DFT-r2SCAN predicts that parsonsite (Pb<sub>2</sub>UO<sub>2</sub>(PO<sub>4</sub>)<sub>2</sub>) has a lattice thermal conductivity along the most conductive direction at 300 K (BTE, r2SCAN) of 1.28 W m⁻¹ K⁻¹.
r2SCAN+D4 predicts that NbGeSiP<sub>4</sub> (R3m) has a calculated band gap of 0.00 eV.
HSE06+D3 predicts that calcium titanosilicate (C2/c) has an average volume per atom of 11.2 Å³ per atom. In experiments on it, the volume is 11.45 Å³/atom (diffraction).
r2SCAN+U+rVV10 gives scacchite (manganous chloride) (R-3m) (temperature: 300) a relative weight of four-phonon processes in the scattering of heat-conducting phonons at 300 K (r2SCAN+U Boltzmann transport) of 10.0 % and a phonon mean free path at 50% cumulative lattice thermal conductivity at 300 K (BTE, r2SCAN+U) of 15.3 nm.
DFT-r2SCAN gives cubic perovskite potassium bismuthate (Pm-3m) a net spin moment of 0.00 μB/atom.
DFT-r2SCAN gives Cs<sub>5</sub>SnP<sub>3</sub> (C2/m) a heat of formation of -0.39 eV atom⁻¹.
r2SCAN+rVV10, from the optical spectrum gives PtAuTe4 (P-3m1) a plasma frequency of the Drude term of 4.29 eV.
DFT-r2SCAN predicts that PbMg2O4 (Imma) has a mass per unit volume of 6.16 g/cc, a formation energy ΔE<sub>cp</sub> relative to the most competing phases of 38 meV atom⁻¹ and an energy of cohesion of 4.61 eV atom⁻¹.
r2SCAN+rVV10 predicts that Cd2SbAs (P21/c) has a K<sub>0</sub> of 54 GPa.
r2SCAN+rVV10 gives TiNbMoSb2Te5 (Cm) an average volume per atom of 23.3 Å³ per atom.
DFT-PBEsol predicts that C40 niobium disilicide(11-21) has a surface energy per unit area of 2.21 J/m2.
the bands' velocities (r2SCAN, with PBEsol's spin-orbit correction) gives PdPt<sub>2</sub>Be<sub>6</sub> (C222) (spin-orbit: if heavy) a bare plasma frequency from the r2SCAN functional, after any correction for spin-orbit effects of 4.37 eV.